| formula | space group | system | method | result | measured |
|---|---|---|---|---|---|
| CsRbCaH4 | I4mm | - | PBEsol | density 2.899 g/cm³; mean distance to the nearest neighbour 2.468 Å; lattice constant a 4.488 Å; lattice constant c 14.93 Å; mean distance from the Rb site to its 9 nearest neighbours 3.116 Å | - |
| AlPOTe2Se | P1 | - | mBEEF | volume 29.3 Å³/atom | - |
| ordered Cd0.25Hg0.5Zn0.25S0.75Se0.25 | Pm | - | Stillinger-Weber (force field) | shear modulus (Hill average) 28.58 GPa; Young's modulus (Hill average) 75.02 GPa; highest zone-centre vibration of the computed cell 415.2 cm⁻¹; energy of mixing from Cd3ZnS3Se and Hg3ZnS3Se in the Pm structure -0.791 meV/atom; Poisson's ratio (Hill average) 0.312; longitudinal speed of sound in a polycrystal 4.039 km/s | - |
| KIrTe2 | P-3m1 | - | PBEsol | calculated band gap 0.80 eV | - |
| GaBP2 | P3m1 | - | HSE06 | volume 15.8 Å³/atom | - |
| CsTlPdS2 | Cm | - | HSE06 | calculated band gap 1.40 eV | - |
| ZnAl2S4 | R-3m | - | r2SCAN+D3(BJ) | volume 19.9 Å³/atom | ZnAl2S4 (Fd-3m): volume = 17.88 Å³/atom (diffraction) |
| MgHf2Ir3 | P4/mmm | - | r2SCAN | volume 16.7 Å³/atom | - |
| Ba3CdN2O | P4/mmm | - | HSE06 | mean electron effective mass 0.51 m_e | - |
| GaB2NSb2 | P3m1 | - | r2SCAN | formation energy 0.15 eV/atom | - |
| Cd2MnI5Cl | Cm | +3% uniaxial strain along [100] | r2SCAN | net magnetic moment 0.56 μB/atom | - |
| ZrTi2N | Cmmm | - | PBEsol | lowest optical phonon at the zone centre (negative if imaginary) 177.1 cm⁻¹; electron-phonon coupling constant λ 0.202; electrons' mean free path at 300 K 11.26 nm | - |